Ti$_{9}$N$_{7}$ (C2/m) was studied in r²SCAN, where its incompressibility equals 236 GPa.
Within r²SCAN, the (001) face of Ba$_{6}$Sr$_{4}$V$_{6}$O$_{25}$ (P1) is found to have a surface energy σ of 0.60 J/m^2.
Within PBEsol, Ta$_{2}$Ir$_{2}$AlSb (I-42d) is found to have a net spin moment of 0.00 μB per atom.
Within PBEsol, the (010) face of Pd$_{5}$Au$_{4}$Sn (Cmmm) is found to have an E$_{vac}$ − E$_{F}$ of 5.37 eV.
CoPd$_{4}$B (I4/m) was studied in r²SCAN, where its formation energy equals -0.09 eV atom⁻¹.
Within r2SCAN+U, CoTi2O2(PO4)2 (P21/c) is found to have a density of 3.60 g/cc and a signed distance to the hull of all other phases (positive above) of -14 meV per atom.
The (130) surface of Zr3As (P42/n) was studied in r²SCAN, where its E$_{vac}$ − E$_{F}$ equals 3.47 eV.
RbSrCl3 (R-3) was studied in a fit to the RPA's screening (on r2SCAN's bands), where its range-separation parameter of the model dielectric function equals 1.23 Å⁻¹.
Within RPBE, Tb2Br3 (C2/m) (compare: elements) (remark: 4f levels left out) is found to have a V$_{0}$ (RPBE) of 40.01 A^3/atom and a RPBE formation energy of -1.499 eV atom⁻¹.
The (2-1-13) face of Pb$_{2}$GaTaO$_{6}$ (R3) was studied in r²SCAN, where its surface energy σ equals 0.96 J/m^2.
Within r²SCAN, the (110) face of FeCo$_{2}$Ga$_{4}$ (I4/mmm) is found to have a surface energy σ of 1.52 J/m^2.
Within r²SCAN, Ta$_{9}$Au$_{8}$C$_{6}$ (P-3) is found to have a density of 16.28 g/cc, a signed distance to the hull of all other phases (positive above) of 103 meV per atom, an energy of cohesion of 6.65 eV atom⁻¹ and a N(E$_{F}$) of 0.52 per eV per atom.
LiMg$_{3}$IrPtGa$_{2}$ (P-3m1) was studied in r2SCAN+rVV10, where its net spin moment equals 0.00 μB per atom.
Within r2SCAN+rVV10, without spin-orbit coupling, at 300 K, As$_{2}$S$_{9}$ (C222$_{1}$) is found to have an electron density-of-states effective mass of 1.48 m_e and a DOS effective mass m$_{d}$* for holes of 7.69 m_e.
Within r²SCAN, TaNbN$_{2}$ (P-6m2) is found to have a V/N of 10.8 A^3/atom.
CoNiPt2 (P4/mmm) was studied in r²SCAN, where its V/N equals 13.2 A^3/atom.
The (101) face of Al$_{3}$SbP$_{2}$ (I-4m2) was studied in r2SCAN+rVV10 (remark: may be polar), where its surface energy σ equals 1.11 J/m^2.
Li2Zr6Ta3C6O6 (C2/m) was studied in r²SCAN, where its theoretical band gap equals 0.00 eV.
Si$_{14}$B$_{4}$C$_{17}$ (R3m) was studied in HSE06, where its theoretical smallest direct band-gap energy E$_{g}$,dir equals 2.39 eV, its density equals 3.04 g/cc and its signed distance to the hull of all other phases (positive above) equals 90 meV per atom.
Within HSE06, CuBe2GaS4 (I-4) is found to have a formation energy of -0.95 eV atom⁻¹.
Within r²SCAN, Fe$_{5}$Al$_{4}$O$_{2}$N$_{3}$ (P-4m2) is found to have a formation energy of -1.27 eV atom⁻¹.
Within rev-vdW-DF2, Mo$_{3}$O$_{8}$(NO$_{3}$)$_{2}$ (Imm2) is found to have a density of 3.90 g/cc and a signed distance to the hull of all other phases (positive above) of 43 meV per atom.
Within r2SCAN+rVV10, Cs$_{3}$RbPtTe (Pmn2$_{1}$) (remark: with spin-orbit coupling) is found to have a signed distance to the hull of all other phases (positive above) of 51 meV per atom.
Re2B3 (R-3m) was studied in r²SCAN, where its incompressibility equals 347 GPa.
V$_{2}$FePd$_{3}$ (P4/mmm) (no spin) was studied in r²SCAN, where its formation energy equals -0.10 eV atom⁻¹.
Sr2BiCuTi2O9 (Cc) was studied in r²SCAN, where its largest atom-resolved magnetic moment equals 0.93 μB, its net magnetization equals 0.00 T and its energy by which FM order is favored over the best competing order equals -128.6 meV per magnetic atom.
The (001) face of RhTi$_{23}$O$_{48}$ (Cm) (on: anion) was studied in r2SCAN+U, where its E$_{ads}$(H) on an anion equals -1.65 eV.
The (10-14) face of LaPt$_{3}$Au$_{2}$ (R3m) was studied in r²SCAN, where its surface energy σ equals 1.40 J/m^2.
The (122) face of Mg$_{5}$InAl$_{9}$Te$_{20}$ (I-4) was studied in r2SCAN+rVV10, where its surface energy σ equals 0.56 J/m^2.
SnS (R-3m) was studied in HSE06+D3, where its theoretical band gap equals 0.55 eV. When SnS (Pnma) is measured, the band gap is 1.01 eV (powder, diffuse reflectance spectroscopy).
Within r²SCAN, the (10-14) face of ZrTaN$_{2}$ (R-3m) (slab: large) is found to have an energy of hydrogen adsorption with the regularized-restored SCAN (r²SCAN) functional of -0.55 eV.
Within r2SCAN+rVV10, the (110) surface of K3NaSn2Se (Fd-3m) is found to have a surface energy σ of 0.39 J/m^2.